{"formula": "trigonal Pb2Al6SnSi6O24", "sg": "#147", "xc": "r2SCAN", "volume [Å³ per atom]": 13.8}
{"formula": "FeB", "sg": "P-6m2", "xc": "r2SCAN", "volume [Å³ per atom]": 8.0, "measured": "FeB (Pnma): volume 8.23 Å³/atom (300 K, diffraction)"}
{"formula": "monoclinic BeZnGa2As2Te2", "sg": "#3", "xc": "r2SCAN", "volume [Å³ per atom]": 24.1}
{"formula": "monoclinic Sc2CoGe6", "sg": "#12", "xc": "r2SCAN", "volume [Å³ per atom]": 17.4}
{"formula": "monoclinic TiSi8N12", "sg": "#6", "xc": "r2SCAN", "volume [Å³ per atom]": 10.8}
{"formula": "Li2Ba2Mg2Al2GeSiN8", "sg": "P-4", "xc": "r2SCAN", "volume [Å³ per atom]": 12.6}
{"formula": "cubic KSi", "sg": "#218", "xc": "HSE06", "volume [Å³ per atom]": 31.4, "measured": "volume 31.40 Å³/atom (293 K, diffraction)"}
{"formula": "monoclinic Rb2SrB3CN2", "sg": "#5", "xc": "r2SCAN+rVV10", "volume [Å³ per atom]": 26.1}
{"formula": "mikasaite (Fe2(SO4)3)", "xc": "r2SCAN", "volume [Å³ per atom]": 12.9, "measured": "volume 12.77 Å³/atom (diffraction)"}
{"formula": "trigonal MoSe2", "sg": "#157", "xc": "r2SCAN+rVV10", "volume [Å³ per atom]": 21.1}
{"formula": "tetragonal Sr3Al2O5F2", "sg": "#139", "xc": "HSE06", "volume [Å³ per atom]": 12.4}
{"formula": "monoclinic CdZn3O4", "sg": "#8", "xc": "r2SCAN+rVV10", "volume [Å³ per atom]": 12.7}
{"formula": "NbVO5", "sg": "Pmn21", "xc": "r2SCAN+rVV10", "volume [Å³ per atom]": 13.0}
{"formula": "trigonal Ti3Sn2C2", "sg": "#164", "xc": "r2SCAN", "volume [Å³ per atom]": 15.0}
{"formula": "tetragonal K3ZnH5", "sg": "#140", "xc": "r2SCAN", "volume [Å³ per atom]": 17.2, "measured": "volume 17.83 Å³/atom (diffraction)"}
{"formula": "monoclinic LiAs3O8", "sg": "#12", "xc": "r2SCAN+rVV10", "volume [Å³ per atom]": 9.1}
{"formula": "AgBO2", "sg": "I-42d", "xc": "HSE06+D3", "volume [Å³ per atom]": 9.0}
{"formula": "stannite Ag2ZnGeSe4", "xc": "HSE06", "volume [Å³ per atom]": 25.1}
{"formula": "tetragonal BaHfN2", "sg": "#129", "xc": "r2SCAN", "volume [Å³ per atom]": 17.9}
{"formula": "Al4Sn3Ta3S20", "sg": "P1", "xc": "r2SCAN", "volume [Å³ per atom]": 23.5}
{"formula": "cubic UN2", "sg": "#225", "xc": "r2SCAN", "volume [Å³ per atom]": 12.2, "measured": "volume 12.48 Å³/atom (diffraction)"}
{"formula": "orthorhombic K3GaCrN4", "sg": "#52", "xc": "r2SCAN", "volume [Å³ per atom]": 17.2}
{"formula": "triclinic Ag2NiSiSe4", "sg": "#1", "xc": "r2SCAN+rVV10", "volume [Å³ per atom]": 23.0}
{"formula": "tetragonal La2Zn2SbAsO2", "sg": "#99", "xc": "HSE06", "volume [Å³ per atom]": 20.3}